Computed values

HSE predicts that In2Ga2PSb3 [P3m1] has a computed band gap of 0.00 eV.
WC gives ruthenium dioxide (RuO2) [C2/m] ((001)-plane biaxial strain: +0.5%) a computed band gap of 0.00 eV. As measured, unstrained RuO2 (P42/mnm) has a band gap of 0 eV (a metal, no gap).
HSE gives CoAg2Cu [P4/mmm] (remark: doubtful) a spin polarisation near the Fermi level of -14.32 %.
SevenNet-l3i5 (machine-learned potential) predicts that titanium monoboride (TiB) [Pnma] (under uniaxial strain of +4.5% in the [100] direction) has a volume of 10.9 Å³ per atom. When unstrained TiB (Pnma) is measured, the volume is 10.67 Å³/atom (diffraction).
GGA-PBEsol predicts that Li4HgP2 [R-3m] has a mean electron mass of 0.44 electron masses.
GGA-PBEsol gives NpSb [P4/mmm] a density of states within about 0.2 eV of the Fermi level of 3.104 states/eV per atom, a mean Fermi velocity of 1.247 10⁵ m/s, a spin polarisation near the Fermi level of 82.73 %, a shear modulus (Hill average) of 35.53 GPa, a Young's modulus (Hill average) of 93.28 GPa and an elastic constant C11 of 118.1 GPa.
DFT-LDA predicts that CdAu4As2 [R-3m] has a computed band gap of 0.00 eV.
vdW-DF-C09 predicts that Hf3Ru2Ni [I4/mmm] (I4/mmm ordering, 67% unlike pairs) (remark: doubtful: it includes the strain energy of another functional's geometry) has an energy relative to the P4/mmm order of 15.66 meV/atom.
GAM predicts that Nb4VCu5 [P4/mmm] has a density of states within about 0.2 eV of the Fermi level of 1.089 states/eV per atom.
HSE gives Ga5Al2P3Sb4 [R3m] (+3% biaxial strain in the (0001) plane, other dimensions held) a computed band gap of 0.00 eV.
r²SCAN gives Pt4Ni5 [I4/m] a net moment of 0.62 μB per atom.
GGA-PBEsol gives tetragonal copper nitroprusside (FeCuC5N6O) ((110)-plane biaxial strain: -0.8%) a largest spin moment on one atom of 0.625 μB, an energy relative to the unstrained cell of 1.013 meV/atom and a mean in-plane stress, positive in tension of -0.845 GPa.
GGA-PBEsol predicts that Pt3Co3Al2 [Pmmm] has a bulk modulus of 221 GPa.
r²SCAN predicts that niobium carbide (NbC) [Immm] has a bulk modulus of 312 GPa. When NbC (Fm-3m) is measured, the bulk modulus is 296 GPa.
MS-B86bl predicts that K2CdGeSe4 [I-4] (remark: doubtful: it includes the strain energy of another functional's geometry) has an energy of formation of -0.79 eV per atom.
r²SCAN+D3(BJ) predicts that Y6MoO12 [R-3] has a lowest optical phonon at the zone centre (negative if imaginary) of 113.5 cm⁻¹, a mean electronic relative permittivity of 4.466, a long-wavelength refractive index (mean over directions) of 2.113 and a birefringence (extraordinary less ordinary index) of -0.057.
WC predicts that Cs2Mg2Zn6As3P3 [C2] (C2 ordering, 67% unlike pairs) (remark: doubtful: it includes the strain energy of another functional's geometry) has an energy of formation of -0.38 eV per atom.
r²SCAN gives Y2BiO2 [I4/mmm] (under 2.5 GPa) a density of states within about 0.2 eV of the Fermi level of 0.116 states/eV per atom.
GAM predicts that TaNiSi [Pnma] has a computed band gap of 0.00 eV.
GGA-PBEsol gives Ba2Cu2PBiO [Cm] a density of states within about 0.2 eV of the Fermi level of 0.548 states/eV per atom.
HSE gives Hf5WZn2 [I4/mmm] (remark: doubtful: the cell is unstable against strain in DFT) a bulk modulus of 127 GPa.
GGA-PBEsol gives MgTi2TaO6 [R3] (under biaxial strain of +1.6% in the (0001) plane, other dimensions fixed) (remark: doubtful: the average over energy may be far from the value at the Fermi level itself, and can even change the other way) a density of states within about 0.2 eV of the Fermi level of 0.471 states/eV per atom.
optB86b-vdW gives Zr3In2Ga [P4/mmm] (-1.5% uniaxial strain along [100]) a computed band gap of 0.00 eV.
r²SCAN predicts that CsCl-type YSb [Pm-3m] (remark: doubtful) has a mean Fermi velocity of 3.542 10⁵ m/s.
HSE gives MnCo5Tl6 [Cmmm] ((001)-plane biaxial strain: -1%) a volume of 20.2 Å³ per atom.
MACE-MPA-0 (machine-learned potential) predicts that YbCd2P2 [P-3m1] has a lowest optical phonon at the zone centre (negative if imaginary) of 83.25 cm⁻¹.
PET-OMat-S (machine-learned potential) predicts that Ba6SbP5 [P31m] has an energy of formation of -0.99 eV per atom.
vdW-DF3-opt2 predicts that potassium thiogallate (KGaS2) [I-42d] has an energy of formation of -1.12 eV per atom.
rVV10 gives C22H12N2O2S [P-1] (under 0.5 GPa) (remark: doubtful) a mean electron mass of 4.75 electron masses.
GGA-PBEsol predicts that Ti2Ir2Co2CdGa [P-4m2] has a computed band gap of 0.00 eV.
r²SCAN gives MgIrSn2 [Cmcm] a reflectance at 589 nm of 51.24 %, a refractive index at 589 nm of 3.842, an extinction coefficient at 589 nm of 2.842, a refractive index at 193 nm of 1.370 and an extinction coefficient at 193 nm of 2.511.
MACE-MPA-0 (machine-learned potential) predicts that YGa [Cmcm] has a bulk modulus of 56 GPa.